GeZrO₃ (space group I4/m, no. 87) by rev-vdW-DF2 -> reciprocal of the direction-averaged inverse hole effective mass 1.660 m_e
GaVC2 (space group R3m) by MACE-MPA-0 (machine-learned potential) -> elastic stiffness constant C44 47.90 GPa, Poisson's ratio (Voigt–Reuss–Hill average) 0.336, polycrystalline longitudinal sound velocity 6.979 km s⁻¹, transverse elastic wave velocity in the polycrystal 3.466 km s⁻¹, elastic-constant Debye temperature TD 505.1 K
Ta2NbWC4 (space group P-6m2), -3% biaxial strain in the (0001) plane by PBEsol -> density of states within about 0.2 eV of the Fermi energy 0.617 states/eV per atom, energy relative to the unstrained structure 46.73 meV per atom, average in-plane stress (tensile positive) -23.46 GPa
zirconium titanium niobium nitride (Zr₂TiNbN₄) (space group Pmmm, no. 47) by rev-vdW-DF2 (remark: doubtful: it includes the strain energy of another functional's geometry) -> ΔEf -1.72 eV per atom
ordered Hf₀.₂₅Ti₀.₇₅O₂ (space group I-42m, no. 121) by GLLB-SC (remark: doubtful) -> reciprocal of the direction-averaged inverse hole effective mass 1.986 m_e
ordered Sc₀.₅Al₀.₅N (space group C2/m, no. 12), -1.6% biaxial strain in the (010) plane by B3LYP -> theoretical E_gap 2.29 eV
Rb₄PF (space group P-6m2, no. 187) by RPBE -> theoretical E_gap 0.33 eV
CuAu-ordered copper indium disulfide by PET-OMAD-S (machine-learned potential) -> mean atomic volume 20.8 A^3/atom; vs experiment: CuInS2 (I-42d): volume 21.22 Å³/atom (diffraction)